Simulation summary

BaLa2Ir (space group R-3m), -0.5% biaxial strain in the (0001) plane by PBEsol -> mean atomic volume 38.2 Å³/atom
HfO3 (space group R-3m) by r2SCAN -> mean atomic volume 16.9 Å³/atom
Mg5Zn (space group Amm2), +1% biaxial strain in the (100) plane by HSE06 -> mean atomic volume 21.6 Å³/atom
CaLaZn (space group I4mm), +1.6% uniaxial strain along [100] by MACE-MPA-0 (machine-learned potential) -> mean atomic volume 31.3 Å³/atom
Cu2Hf2In2SSe5 (space group Pm), -3% uniaxial strain along [100] by MACE-MPA-0 (machine-learned potential) -> mean atomic volume 24.4 Å³/atom
CO2 (space group Pa-3) by HSE06+D3 (remark: doubtful: two programs disagree under rVV10) -> mean atomic volume 15.1 Å³/atom [measured: volume = 14.82 Å³/atom (150 K, diffraction)]
SSeW (space group P3m1) by r²SCAN+D3(BJ) -> mean atomic volume 19.2 Å³/atom
caesium lead bromide (space group R-3c) by r2SCAN -> mean atomic volume 41.0 Å³/atom [measured: CsPbBr3 (Pnma): volume = 39.83 Å³/atom (diffraction)]
Al3As6In4N (space group R3m), +3% biaxial strain in the (0001) plane by PBEsol -> mean atomic volume 25.0 Å³/atom
Cr2Ta3W3 (space group Immm) by HSE06 -> mean atomic volume 15.5 Å³/atom
SmSF (space group P4/nmm), at 8 GPa by PBEsol -> mean atomic volume 15.7 Å³/atom [measured: SmSF (P4/nmm) at ambient pressure: volume = 17.29 Å³/atom (diffraction)]
CuFe3Pt4 (space group P4/mmm) by PBEsol -> mean atomic volume 13.4 Å³/atom
Cd2CuScTe4 (space group I-42m) by r2SCAN -> mean atomic volume 32.8 Å³/atom
O4SbV (space group I41/a) by SCAN -> mean atomic volume 11.9 Å³/atom
Cl (space group Pbca) by LDA -> mean atomic volume 23.0 Å³/atom [measured: Cl (Cmce): volume = 28.35 Å³/atom (100 K, diffraction)]
tetragonal ClErO by SevenNet-l3i5 (machine-learned potential) -> mean atomic volume 16.6 Å³/atom